Relaxed structures from a DFT study of Bi on Pb's site in PbSe (Fm-3m)

They can include metastable forms and reference structures, such as a clean host or a free molecule. Learned potentials proposed many of the starting structures, and made any amorphous part.

A periodic cell (BiPb26Se27, charge +1), relaxed in r2SCAN+rVV10:
54
Lattice="9.2109 0 -9.2109 0 9.2109 -9.2109 9.2109 9.2109 0" pbc="T T T"
Bi 9.217 9.218 -18.414
Se 9.21 9.208 -15.456
Se 12.285 12.273 -15.356
Pb 15.35 12.291 -15.353
Se 15.361 15.36 -15.375
Pb 12.3 15.342 -15.338
Se 9.2 6.154 -12.283
Se 6.144 9.208 -12.29
Pb 9.213 9.211 -12.277
Se 12.261 9.21 -12.271
Se 9.204 12.259 -12.28
Pb 12.289 12.291 -12.285
Se 15.348 12.27 -12.293
Pb 9.215 15.34 -12.294
Pb 15.348 15.339 -12.296
Se 12.269 15.36 -12.279
Se 9.212 2.955 -9.22
Pb 12.298 3.09 -9.209
Pb 3.091 6.129 -9.207
Pb 9.217 6.147 -9.209
Se 6.149 6.158 -9.233
Se 12.27 6.157 -9.211
Se 2.975 9.21 -9.22
Pb 6.146 9.212 -9.217
Se 9.211 9.206 -9.223
Pb 12.29 9.215 -9.207
Se 15.444 9.211 -9.218
Se 6.151 12.262 -9.229
Pb 9.214 12.293 -9.211
Se 12.274 12.262 -9.21
Pb 15.34 12.298 -9.219
Se 9.209 15.451 -9.219
Se 6.155 3.061 -6.161
Se 9.221 6.156 -6.161
Se 6.159 9.211 -6.171
Se 12.277 9.208 -6.152
Se 9.223 12.261 -6.155
Pb 6.13 0.002 -6.129
Pb 3.089 3.088 -6.126
Pb 9.217 3.089 -6.13
Pb 0.006 6.129 -6.126
Se 3.071 6.149 -6.148
Pb 6.144 6.135 -6.14
Pb 3.092 9.216 -6.126
Pb 9.219 9.211 -6.131
Pb 3.085 0.001 -3.084
Pb 0 3.083 -3.085
Se 3.062 3.06 -3.064
Pb 6.132 3.081 -3.089
Pb 3.084 6.132 -3.071
Se 6.136 6.147 -3.084
Pb 6.13 9.212 -3.085
Se 9.208 9.21 -2.99
Pb 6.131 6.129 -0.003

A periodic cell (BiPb26Se27, charge +1), relaxed in r2SCAN+rVV10:
54
Lattice="9.2109 0 -9.2109 0 9.2109 -9.2109 9.2109 9.2109 0" pbc="T T T"
Se 9.277 9.204 -15.353
Se 12.352 12.27 -15.284
Se 15.426 15.355 -15.302
Pb 9.159 9.19 -12.375
Pb 12.239 12.264 -12.327
Pb 15.286 15.316 -12.343
Se 9.268 6.151 -12.217
Se 6.215 9.21 -12.212
Se 12.336 9.209 -12.194
Se 9.271 12.261 -12.216
Se 15.418 12.275 -12.219
Se 12.334 15.355 -12.207
Pb 9.153 6.098 -9.269
Pb 6.046 9.191 -9.261
Pb 12.194 9.186 -9.255
Pb 9.153 12.249 -9.269
Pb 15.285 12.288 -9.259
Pb 12.242 15.316 -9.252
Se 9.273 2.964 -9.157
Se 6.21 6.155 -9.158
Se 9.261 9.197 -9.165
Se 6.213 12.265 -9.156
Se 9.271 15.446 -9.156
Se 12.334 6.151 -9.143
Se 3.073 9.204 -9.146
Se 15.518 9.21 -9.147
Se 12.337 12.263 -9.141
Pb 9.169 3.048 -6.181
Pb 6.09 6.11 -6.186
Pb 12.24 6.111 -6.179
Pb 3.028 9.187 -6.183
Pb 9.166 9.183 -6.231
Pb 15.293 9.189 -6.164
Pb 6.093 12.262 -6.183
Pb 12.243 12.26 -6.177
Pb 9.164 15.316 -6.179
Se 6.219 3.061 -6.09
Se 3.139 6.142 -6.076
Se 9.283 6.15 -6.092
Se 6.233 9.206 -6.09
Se 12.354 9.205 -6.071
Se 9.285 12.262 -6.09
Pb 6.081 3.069 -3.129
Pb 3.024 6.111 -3.119
Pb 9.16 6.086 -3.138
Pb 6.07 9.192 -3.14
Pb 12.257 9.187 -3.126
Pb 9.161 12.288 -3.137
Se 3.125 3.062 -2.996
Se 6.205 6.144 -3.011
Se 9.279 9.208 -2.913
Pb 6.074 6.089 -0.051
Bi 9.138 9.185 -0.077
Pb 3.031 3.05 -0.04

A periodic cell (BiPb26Se27, charge +1), relaxed in r2SCAN+rVV10:
54
Lattice="9.2109 0 -9.2109 0 9.2109 -9.2109 9.2109 9.2109 0" pbc="T T T"
Pb 12.355 12.307 -18.372
Se 9.159 9.19 -15.506
Se 12.234 12.252 -15.401
Se 15.311 15.334 -15.415
Pb 6.169 9.205 -15.296
Pb 9.265 12.308 -15.286
Pb 12.344 15.33 -15.291
Se 9.152 6.13 -12.32
Pb 3.129 9.203 -12.254
Se 6.08 9.185 -12.341
Se 12.207 9.189 -12.321
Se 9.15 12.245 -12.318
Se 15.301 12.246 -12.334
Se 12.217 15.334 -12.322
Pb 6.184 6.129 -12.242
Pb 9.257 9.211 -12.187
Pb 6.18 12.274 -12.246
Pb 12.333 12.282 -12.235
Pb 9.262 15.343 -12.242
Se 9.165 2.953 -9.26
Se 6.104 6.132 -9.269
Se 12.233 6.136 -9.253
Se 2.923 9.189 -9.263
Se 15.367 9.19 -9.26
Se 6.104 12.247 -9.27
Se 12.23 12.245 -9.254
Se 9.166 15.438 -9.255
Pb 6.187 3.069 -9.166
Pb 3.139 6.107 -9.163
Pb 9.271 6.149 -9.151
Pb 6.222 9.208 -9.167
Se 9.174 9.203 -9.247
Pb 12.378 9.208 -9.164
Pb 6.185 15.341 -9.164
Bi 0.078 9.2 -9.137
Pb 9.275 12.298 -9.149
Se 6.101 3.039 -6.202
Se 3.021 6.127 -6.193
Se 9.169 6.137 -6.196
Se 6.104 9.187 -6.215
Se 12.222 9.191 -6.201
Se 9.168 12.244 -6.191
Pb 3.135 3.087 -6.079
Pb 0.054 6.109 -6.077
Pb 6.193 6.128 -6.089
Pb 3.149 9.206 -6.069
Pb 6.192 12.283 -6.095
Pb 9.268 9.209 -6.038
Se 3.008 3.042 -3.109
Se 6.089 6.119 -3.123
Se 9.16 9.19 -3.059
Pb 0.048 3.078 -3.03
Pb 3.13 6.132 -3.025
Pb 6.185 9.202 -3.024

A periodic cell (BiPb63Se64, charge +1), relaxed in r2SCAN+rVV10:
128
Lattice="-12.2813 0 12.2813 0 12.2813 12.2813 -12.2813 12.2813 0" pbc="T T T"
Pb -3.065 3.082 0.017
Pb -6.121 6.143 0.021
Pb -9.182 9.197 0.018
Se -12.278 12.285 2.962
Pb -6.121 3.081 3.094
Se -3.055 3.073 3.082
Pb -9.184 6.143 3.096
Se -6.125 6.144 3.085
Pb -3.057 6.145 3.092
Pb -12.263 9.197 3.098
Se -9.199 9.217 3.081
Pb -6.119 9.208 3.094
Pb -15.352 12.285 3.094
Se -12.265 9.22 6.148
Se -15.338 12.285 6.142
Se -9.207 12.285 6.145
Se -12.265 15.351 6.148
Pb -9.186 3.081 6.159
Se -6.125 3.073 6.156
Pb -12.26 6.143 6.159
Se -9.196 6.144 6.156
Pb -6.122 6.145 6.159
Se -3.052 6.144 6.154
Pb -15.336 9.211 6.159
Pb -9.187 9.208 6.161
Se -6.125 9.216 6.155
Pb -3.055 9.212 6.159
Pb -18.404 12.285 6.158
Pb -12.264 12.285 6.189
Pb -15.336 15.359 6.159
Pb -12.264 3.082 9.215
Se -9.199 3.073 9.225
Pb -15.336 6.143 9.226
Se -12.267 6.142 9.228
Pb -9.189 6.146 9.224
Se -6.127 6.144 9.229
Pb -18.403 9.211 9.226
Se -15.338 9.215 9.224
Pb -12.264 9.2 9.217
Se -9.2 9.218 9.227
Pb -6.121 9.212 9.226
Se -3.058 9.215 9.223
Pb -21.469 12.285 9.209
Se -18.42 12.285 9.224
Pb -15.352 12.286 9.21
Se -12.278 12.285 9.195
Pb -9.184 12.285 9.22
Se -6.132 12.285 9.225
Pb -18.403 15.359 9.226
Se -15.338 15.355 9.224
Pb -12.265 15.371 9.217
Se -9.201 15.352 9.227
Pb -15.336 18.428 9.226
Se -12.267 18.429 9.228
Se -12.274 2.982 12.288
Se -15.334 6.141 12.296
Se -9.206 6.143 12.297
Pb -12.265 6.175 12.296
Se -18.414 9.219 12.297
Pb -15.344 9.2 12.298
Se -12.272 9.201 12.29
Pb -9.184 9.206 12.299
Se -6.129 9.221 12.296
Bi -24.54 12.285 12.303
Se -21.6 12.284 12.284
Pb -18.373 12.284 12.298
Se -15.367 12.285 12.285
Pb -12.263 12.285 12.299
Se -9.197 12.285 12.288
Pb -6.142 12.285 12.295
Se -2.982 12.284 12.285
Se -6.13 15.349 12.296
Pb -21.462 15.373 12.299
Se -18.413 15.35 12.297
Pb -15.345 15.371 12.297
Se -12.272 15.369 12.29
Pb -9.185 15.363 12.299
Pb -18.402 18.428 12.302
Se -15.334 18.429 12.295
Pb -12.265 18.396 12.296
Se -9.206 18.427 12.297
Pb -15.346 21.488 12.299
Se -12.275 21.587 12.287
Se -12.265 6.143 15.356
Se -15.335 9.217 15.362
Pb -12.262 9.206 15.377
Se -9.201 9.219 15.361
Pb -21.459 12.285 15.384
Se -18.416 12.285 15.355
Pb -15.341 12.285 15.378
Se -12.274 12.285 15.364
Pb -9.184 12.285 15.378
Se -6.132 12.285 15.353
Pb -24.544 15.373 15.38
Se -21.48 15.353 15.363
Pb -18.4 15.362 15.375
Se -15.335 15.352 15.361
Pb -12.263 15.364 15.376
Se -9.201 15.351 15.361
Pb -21.465 18.428 15.378
Se -18.406 18.425 15.366
Pb -15.338 18.426 15.373
Se -12.265 18.427 15.356
Pb -18.402 21.489 15.376
Se -15.336 21.497 15.363
Se -12.266 9.222 18.432
Pb -18.402 12.285 18.442
Se -15.337 12.285 18.43
Pb -12.267 12.286 18.42
Se -9.209 12.285 18.43
Se -12.266 15.35 18.432
Pb -21.468 15.362 18.442
Se -18.407 15.353 18.437
Pb -15.337 15.359 18.44
Pb -24.541 18.428 18.441
Se -21.477 18.425 18.437
Pb -18.403 18.425 18.44
Se -15.333 18.426 18.436
Pb -21.468 21.489 18.441
Se -18.406 21.497 18.437
Pb -15.342 12.285 21.501
Pb -18.403 15.358 21.506
Se -15.339 15.355 21.505
Pb -21.47 18.426 21.505
Se -18.408 18.425 21.511
Pb -24.545 21.489 21.497
Se -21.48 21.497 21.507
Se -12.278 12.284 21.58

A periodic cell (BiPb26Se27, charge +1), relaxed in HSE06:
54
Lattice="9.2109 0 -9.2109 0 9.2109 -9.2109 9.2109 9.2109 0" pbc="T T T"
Se 9.212 9.208 -15.487
Se 12.289 12.275 -15.355
Se 15.362 15.354 -15.375
Pb 9.219 12.299 -15.334
Pb 12.298 15.351 -15.34
Se 9.203 6.153 -12.283
Pb 3.092 9.211 -12.298
Se 6.143 9.21 -12.285
Pb 9.211 9.213 -12.28
Se 12.259 9.21 -12.27
Se 9.205 12.263 -12.279
Pb 12.287 12.286 -12.283
Se 15.348 12.274 -12.295
Pb 9.215 15.339 -12.291
Pb 15.35 15.348 -12.291
Se 12.267 15.353 -12.28
Se 9.212 2.935 -9.217
Pb 3.09 6.129 -9.206
Pb 9.218 6.146 -9.211
Se 6.147 6.155 -9.226
Se 12.27 6.155 -9.216
Bi 0.008 9.213 -9.206
Se 2.946 9.209 -9.215
Pb 6.142 9.214 -9.216
Se 9.21 9.207 -9.218
Pb 12.298 9.216 -9.206
Se 15.469 9.211 -9.226
Pb 3.093 12.298 -9.209
Se 6.152 12.264 -9.225
Pb 9.215 12.295 -9.212
Se 12.272 12.265 -9.212
Pb 15.337 12.297 -9.219
Se 9.21 15.469 -9.221
Se 6.152 3.067 -6.16
Se 9.213 6.156 -6.16
Se 6.161 9.21 -6.172
Se 12.273 9.212 -6.156
Se 9.217 12.263 -6.16
Pb 6.126 0.001 -6.125
Pb 3.082 3.081 -6.132
Pb 0.012 6.126 -6.126
Se 3.075 6.143 -6.146
Pb 6.142 6.14 -6.138
Pb 3.097 9.212 -6.121
Pb 9.221 9.216 -6.125
Pb 6.143 12.286 -6.143
Se 3.06 3.066 -3.068
Pb 6.137 3.075 -3.082
Pb 3.081 6.139 -3.073
Se 6.134 6.142 -3.088
Pb 6.13 9.21 -3.089
Pb 9.212 12.295 -3.09
Se 9.209 9.208 -2.968
Pb 6.135 6.129 -0.005

A periodic cell (BiPb26Se27, net moment 1 μB), relaxed in HSE06:
54
Lattice="9.2109 0 -9.2109 0 9.2109 -9.2109 9.2109 9.2109 0" pbc="T T T"
Se 9.181 9.217 -15.472
Se 12.283 12.297 -15.366
Se 15.352 15.347 -15.376
Pb 9.234 6.148 -15.333
Pb 9.219 12.292 -15.344
Pb 12.309 15.362 -15.336
Se 9.202 6.144 -12.29
Pb 6.153 6.15 -12.285
Pb 3.088 9.218 -12.285
Se 6.141 9.211 -12.297
Pb 9.216 9.216 -12.282
Se 12.283 9.214 -12.306
Se 9.205 12.292 -12.294
Pb 12.29 12.286 -12.287
Se 15.351 12.288 -12.3
Se 12.272 15.347 -12.296
Se 2.965 9.217 -9.251
Se 9.209 2.979 -9.227
Pb 3.103 6.149 -9.203
Se 6.147 6.145 -9.236
Se 12.271 6.145 -9.23
Pb 15.354 6.149 -9.209
Pb 9.227 6.156 -9.208
Bi 0.017 9.216 -9.206
Pb 6.15 9.216 -9.222
Se 9.205 9.225 -9.231
Pb 12.306 9.221 -9.197
Se 15.437 9.223 -9.213
Pb 3.091 12.292 -9.218
Se 6.144 12.294 -9.231
Pb 9.217 12.272 -9.217
Se 12.271 12.293 -9.22
Pb 15.345 12.285 -9.22
Se 9.211 15.478 -9.228
Se 6.144 3.087 -6.16
Se 3.068 6.143 -6.158
Se 9.205 6.145 -6.166
Se 6.131 9.216 -6.154
Se 12.27 9.224 -6.165
Se 9.214 12.292 -6.166
Pb 6.148 0.007 -6.142
Pb 3.086 3.078 -6.136
Pb 6.155 6.148 -6.138
Pb 3.102 9.217 -6.121
Pb 9.238 9.22 -6.132
Pb 6.147 12.286 -6.149
Se 3.065 3.085 -3.081
Pb 6.139 3.07 -3.086
Pb 3.09 6.146 -3.068
Se 6.134 6.134 -3.095
Pb 9.23 6.148 -3.08
Pb 6.14 9.216 -3.085
Pb 9.22 12.286 -3.088
Se 9.227 9.22 -3.001

A periodic cell (BiPb26Se27, charge +1), relaxed in DD-RSH-CAM:
54
Lattice="9.2109 0 -9.2109 0 9.2109 -9.2109 9.2109 9.2109 0" pbc="T T T"
Se 9.211 9.209 -15.479
Se 12.289 12.275 -15.354
Se 15.363 15.355 -15.375
Pb 9.22 12.298 -15.335
Pb 12.298 15.351 -15.34
Se 9.203 6.154 -12.283
Pb 3.091 9.211 -12.297
Se 6.143 9.21 -12.285
Pb 9.211 9.212 -12.281
Se 12.258 9.21 -12.27
Se 9.205 12.262 -12.278
Pb 12.287 12.286 -12.283
Se 15.348 12.274 -12.295
Pb 9.215 15.34 -12.29
Pb 15.349 15.348 -12.291
Se 12.266 15.354 -12.279
Se 9.212 2.94 -9.217
Pb 3.089 6.13 -9.206
Pb 9.217 6.143 -9.211
Se 6.148 6.156 -9.227
Se 12.27 6.156 -9.215
Bi 0.008 9.213 -9.207
Se 2.953 9.209 -9.216
Pb 6.14 9.214 -9.217
Se 9.21 9.208 -9.218
Pb 12.299 9.216 -9.206
Se 15.463 9.211 -9.225
Pb 3.092 12.298 -9.208
Se 6.152 12.263 -9.226
Pb 9.215 12.297 -9.212
Se 12.271 12.264 -9.211
Pb 15.338 12.296 -9.219
Se 9.21 15.465 -9.221
Se 6.153 3.066 -6.161
Se 9.213 6.157 -6.161
Se 6.161 9.21 -6.172
Se 12.273 9.212 -6.156
Se 9.217 12.262 -6.161
Pb 6.127 0.001 -6.126
Pb 3.082 3.081 -6.132
Pb 0.012 6.126 -6.127
Se 3.075 6.144 -6.146
Pb 6.142 6.14 -6.139
Pb 3.096 9.212 -6.122
Pb 9.222 9.216 -6.125
Pb 6.144 12.286 -6.143
Se 3.059 3.065 -3.067
Pb 6.137 3.074 -3.082
Pb 3.08 6.14 -3.073
Se 6.134 6.143 -3.088
Pb 6.13 9.21 -3.088
Pb 9.211 12.294 -3.089
Se 9.209 9.208 -2.974
Pb 6.136 6.129 -0.006

A periodic cell (BiPb26Se27, net moment 1 μB), relaxed in DD-RSH-CAM:
54
Lattice="9.2109 0 -9.2109 0 9.2109 -9.2109 9.2109 9.2109 0" pbc="T T T"
Se 9.191 9.216 -15.453
Se 12.281 12.296 -15.364
Se 15.354 15.351 -15.379
Pb 12.312 15.356 -15.333
Pb 6.15 6.143 -12.29
Se 9.2 6.149 -12.292
Pb 3.088 9.215 -12.289
Se 6.144 9.209 -12.296
Pb 9.217 9.216 -12.279
Se 12.274 9.216 -12.295
Se 9.209 12.286 -12.289
Pb 12.294 12.287 -12.288
Se 15.349 12.286 -12.3
Se 12.271 15.348 -12.294
Pb 9.226 15.353 -12.292
Se 9.208 2.996 -9.229
Pb 3.101 6.143 -9.204
Pb 9.228 6.147 -9.208
Se 6.147 6.152 -9.239
Se 12.274 6.151 -9.225
Bi 0.015 9.219 -9.208
Se 2.985 9.217 -9.246
Pb 6.155 9.216 -9.222
Se 9.206 9.225 -9.231
Pb 12.298 9.221 -9.2
Se 15.423 9.223 -9.215
Se 6.147 12.29 -9.23
Pb 9.215 12.277 -9.215
Se 12.27 12.29 -9.219
Pb 15.34 12.292 -9.224
Se 9.209 15.469 -9.227
Se 6.148 3.081 -6.164
Se 3.068 6.146 -6.158
Se 9.213 6.151 -6.163
Se 6.139 9.218 -6.165
Se 12.269 9.221 -6.164
Se 9.219 12.288 -6.165
Pb 6.146 0.005 -6.139
Pb 3.089 3.082 -6.136
Pb 9.218 3.088 -6.132
Pb 0.02 6.141 -6.126
Pb 6.156 6.145 -6.137
Pb 3.105 9.219 -6.12
Pb 9.231 9.219 -6.135
Pb 6.145 12.29 -6.147
Se 3.065 3.079 -3.077
Pb 6.14 3.073 -3.091
Pb 3.092 6.145 -3.066
Se 6.137 6.137 -3.091
Pb 6.135 9.216 -3.092
Pb 9.214 12.291 -3.091
Se 9.22 9.22 -3.013
Pb 3.091 3.088 -0.004
Pb 6.14 6.141 -0.001
